First-principles data

[r2SCAN] Hg2S5Se3Zn6 in P3m1, #156: ρ = 5.562 g cm⁻³, mean nearest-neighbour distance = 2.393 angstrom, a = 3.953 angstrom, unit-cell parameter c = 26.27 angstrom, average distance from the Hg site to its 4 nearest neighbors = 2.584 angstrom
[HSE06] MgZn5SSe5 in Cm: average distance from the Zn site to its 6 nearest neighbors = 2.824 angstrom
[PBEsol] PtSrTa in P4/nmm, #129: lowest Γ-point phonon frequency excluding acoustic modes (imaginary reported as negative) = 75.62 cm-1, phonon-limited basal-plane resistivity at 300 K = 26.18 μΩ·cm, phonon-limited resistivity along the c axis at 300 K = 127.0 μΩ·cm, e-ph coupling constant = 0.350, electronic mean free path at T = 300 K = 5.219 nm
[r²SCAN+D3(BJ)] HgMg2Se4Zn in Pmm2, #25: electron effective mass = 0.15 mₑ
[r2SCAN] MgCdZnWO6 in R3: lowest Γ-point phonon frequency excluding acoustic modes (imaginary reported as negative) = 59.79 cm-1, relative permittivity εr (electronic contribution, averaged over directions) = 4.673, isotropically averaged refractive index n(λ → ∞) = 2.162, Δn (ne − no) = -0.055
[MS0] MgZnTe2 in R3m: average volume per atom = 31.1 Å³/atom
[evGW@r²SCAN] ScInN2 in R3m, -0.75% uniaxial strain along [0001]: computed lowest direct bandgap = 2.414 eV
[LDA] t-Se, -1% biaxial strain in the (0001) plane (remark: doubtful: it relaxed to a cell whose proportions differ from the given one's by over 8%): average volume per atom = 22.5 Å³/atom; vs lab value: unstrained Se (P3121): volume 27.26 Å³/atom (diffraction)
[PBEsol+SOC] C2N2TaZr3 in P-6m2, #187 (remark: doubtful: it includes the strain energy of another functional's geometry): formation energy per atom = -1.30 eV per atom
[PBEsol] MoNb2Zn in P4/mmm, #123, -2.25% uniaxial strain along [110], other dimensions held (remark: without LO-TO splitting): highest Γ-point phonon frequency = 262 cm-1
[HSE06] MgSe3Sr2 in Immm, #71: computed band gap Eg = 3.02 eV
[r2SCAN] CsAg2Cl3 in Immm (remark: without LO-TO splitting): highest Γ-point phonon frequency = 221 cm-1
[HSE06] AlGa3N4 in Amm2, #38, +3% uniaxial strain along [001], other dimensions held: computed lowest direct bandgap = 3.237 eV; vs lab value: AlGa3N4 (alloy, P63mc): band gap 3.95 eV (film, 106 nm, 300 K, spectroscopic ellipsometry)
[PBEsol+DMFT] AgAlCo2 in P3m1, #156, +2% uniaxial strain along [1-100]: computed band gap Eg = 0.00 eV
[r2SCAN] Cu3Pt in I4/mmm, #139: in-plane ρλ product = 10.22 10⁻¹⁶ Ω m², ρ × λ parallel to the c axis = 8.477 10⁻¹⁶ Ω m²
[PBEsol] Al5P2Sb2As in P1: estimated Vickers hardness (empirical correlation) = 5.554 GPa, vL (polycrystal) = 5.756 km s⁻¹, polycrystalline transverse sound velocity = 3.216 km s⁻¹, ΘD (elastic) = 369.2 K
[HSE06] Ca2O3Zn in Immm, #71: computed band gap Eg = 4.37 eV
[LAK] VPt5 in Cmmm: DOS within ~0.2 eV of EF = 1.024 states/eV per atom, spin polarization around the Fermi energy = 25.10 %, largest local spin magnetic moment μ_spin = 1.483 μ_B
[mBJ] Ga2MnO2S2 in C2, #5 (remark: not the ground state): net magnetization = 0.71 μB per atom
[r2SCAN] AuNNi2Zn in P4/mmm, #123 (remark: without LO-TO splitting): highest Γ-point phonon frequency = 553 cm-1
[HSE06] HfSe8Sn2Zr in I-4m2, #119: formation energy per atom = -0.76 eV per atom
[HSE12s] V3Zn in Cmmm (remark: without LO-TO splitting): highest Γ-point phonon frequency = 244 cm-1
[HSE06] NbPt in P4/nmm, #129, on the lattice of WPt: DOS within ~0.2 eV of EF = 0.447 states/eV per atom, avg. Fermi velocity vF = 6.423 10⁵ m/s
[r2SCAN] LaTi2Ga2 in I4/mmm, on the lattice of LaSc2Ga2: net magnetization = 0.49 μB per atom
[HSE06] AlLaSe2 in Pmn21, #31 (remark: without LO-TO splitting): highest Γ-point phonon frequency = 348 cm-1
[r2SCAN] As2KTa in I-42d, #122, +0.8% biaxial strain in the (001) plane: average volume per atom = 33.8 Å³/atom
[r²SCAN+D3(BJ)-ATM] BaCdGaPt2 in I-4m2, #119: formation energy per atom = -0.69 eV per atom
[HSE06+D3(BJ)] Ta2Te in P4/nmm, #129: average volume per atom = 19.8 Å³/atom
[r²SCAN+SOC] Ca4YScS6 in C2/m, on the lattice of Ca4YScSe6: DOS within ~0.4 eV of EF = 0.423 states/eV per atom
[GFN1-xTB (tight binding)] C4NbTi4 in I4/m, #87: c44 = 102.2 GPa, Poisson's ratio (Hill) = 0.275, vL (polycrystal) = 8.162 km s⁻¹, polycrystalline transverse sound velocity = 4.546 km s⁻¹, ΘD (elastic) = 693.0 K
[r²SCAN+rVV10] Cu3Au-type Ir3Zr, on the lattice of ZrPt3: computed band gap Eg = 0.00 eV
[rVV10] Sn3S5Se in P31m, -1.5% biaxial strain in the (0001) plane: average volume per atom = 23.8 Å³/atom